Simulation summary

crystal & symmetry & case & experimental value & method & remark & result \\
\hline
Sr6CdSn(BO3)6 & R-3 & - & - & DFT-r2SCAN & - & G 43 GPa; Young's modulus E 111 GPa \\
Mg3In5 & I4/mmm & - & - & r2SCAN+rVV10 & - & magnetization M 0.00 μ_B/atom \\
lithium lanthanum arsenide LiLaAs & P$\bar{6}$m2, no. 187 & (10$\bar{1}$0)-oriented surface & - & DFT-r2SCAN & - & r2SCAN-calculated energy of nondissociative adsorption of CH$_{4}$ -0.12 eV \\
hafnium molybdenum antimonide HfMoSb$_{4}$ & Cm, no. 8 & - & - & r2SCANh & - & calculated minimum vertical gap between the valence and conduction bands 0.08 eV; density 9.21 g/cc; ΔE vs. competing phases -8 meV/atom \\
PuIrGe2 & Immm & - & - & DFT-r2SCAN & - & G 58 GPa; Young's modulus E 150 GPa \\
Si$_{2}$Sm$_{2}$Tm & P4/mbm & N$_\text{i}$ & - & DFT-r2SCAN & 4f moments left out & change in total cell magnetisation on addition of one nitrogen atom -1.92 Bohr magnetons \\
sodium chloride NaCl & P6$_{3}$/mmc, no. 194 & - & - & TDDFT on the F centre (PBE0, in an embedded cluster) & - & band-averaged optical absorption energy of the F centre calculated with TD-DFT 2.68 eV; position of the lowest-energy component of the F-center band from time-dependent DFT 2.53 eV; F-band splitting from TDDFT 0.44 eV \\
GeAsTe3 & P21/m & - & - & r2SCAN+rVV10 & - & density 6.13 g/cc; ΔE vs. competing phases 51 meV/atom; E$_{coh}$ 2.89 eV atom⁻¹; DOS at the Fermi level 0.35 per eV per atom \\
Ag$_{2}$GeTeS$_{2}$ & Cc, no. 9 & - & - & r2SCAN+rVV10 & - & atomic volume 23.9 A^3/atom \\
Ni$_{3}$Fe$_{2}$(SeO$_{3}$)$_{6}$·2H$_{2}$O & P$\bar{1}$, no. 2 & - & - & r2SCAN+U+rVV10 & - & calculated electronic band gap 2.27 eV \\
bismuth cobalt iron oxide Bi$_{2}$CoFeO$_{6}$ & P4mm, no. 99 & - & - & DFT-r2SCAN & - & maximum local moment m$_{max}$ 3.58 Bohr magnetons; μ_0M_s 0.00 T; lowest energy among non-FM spin configurations, referenced to FM -198 meV per magnetic atom \\
PdLaSbO$_{6}$ & P312, no. 149 & - & - & DFT-r2SCAN & - & self-trapped electron level depth 1.81 eV; stabilization energy due to electron self-trapping 0.79 eV \\
cadmium zinc telluride CdZnTe$_{2}$ & P$\bar{4}$m2, no. 115 & - & - & derived from a search for surface states (r2SCAN+rVV10) & may differ on a face or cut of like energy & fraction of the bulk semilocal band gap retained at the surface 99 % \\
β-MnB & - & - & density = 6.45 g/cm³ (orthorhombic) & DFT-r2SCAN & - & density 6.56 g/cc; ΔE vs. competing phases -81 meV/atom; E$_{coh}$ 5.18 eV atom⁻¹; DOS at the Fermi level 0.19 per eV per atom \\
Mg2RhIn5 & Cmcm & (001) surface & - & DFT-r2SCAN & on (001), next to In and Mg & H$_{2}$O dissociated-state energy with the fragments next to each other (r2SCAN meta-GGA) -0.18 eV \\
GaGeSe & R-3m & - & - & derived from HSE06, and from the study of doping limits (r2SCAN+rVV10, against HSE06's band edges) & - & energy difference between the n-type and p-type doping limits 2.05 eV \\
cubic double perovskite TaScBa$_{2}$O$_{6}$ & - & - & - & DFT-r2SCAN & - & formation enthalpy -3.50 eV atom⁻¹ \\
indium aluminum phosphide In$_{3}$AlP$_{4}$ & P$\bar{4}$3m, no. 215 & - & In3AlP4 (alloy, P63mc): band gap = 2.05 eV (nanostructure, 300 K, cathodoluminescence) & G0W0 with spin-orbit coupling & - & calculated electronic band gap 2.10 eV \\
Ca2MnGaO5 & Ima2 & (010) surface & - & DFT-r2SCAN & - & E$_{ads}$(H) from r2SCAN -1.09 eV; adsorption energy of CH$_{3}$ calculated with the r²SCAN functional 0.26 eV; r²SCAN adsorption energy difference ΔE_H − ΔE_CH$_{3}$ -1.34 eV \\
hafnium titanium oxide Hf$_{15}$TiO$_{32}$ & Im$\bar{3}$m, no. 229 & - & - & DFT-r2SCAN & - & atomic volume 10.6 A^3/atom \\
intermetallic Ti$_{2}$TaNb & Fm$\bar{3}$m, no. 225 & - & - & DFT-r2SCAN & - & atomic volume 17.8 A^3/atom \\
NiCa$_{2}$TeO$_{6}$ & P2$_{1}$/c, no. 14 & - & - & DFT-r2SCAN & - & maximum local moment m$_{max}$ 1.65 Bohr magnetons; μ_0M_s 0.00 T; lowest energy among non-FM spin configurations, referenced to FM -7 meV per magnetic atom \\
Li4CdO3 & R-3m & - & - & DFT-r2SCAN & - & incompressibility 102 GPa \\
mercury cadmium telluride Hg$_{2}$CdTe$_{3}$ & Cc, no. 9 & (33$\bar{1}$)-oriented surface & - & r2SCAN+rVV10 & - & surface formation energy 0.30 J/m² \\